First-principles data

Calculations on ordered Tm2Cd0.5Hg0.5S4 (#216) with LDA yield a volume of 23.4 Å³/atom.
With PBEsol, we obtain for NaH2N (I-4) (at 2 GPa) a volume of 10.9 Å³/atom. Experiment gives NaH2N (Fddd) at ambient pressure a volume of 11.79 Å³/atom (diffraction).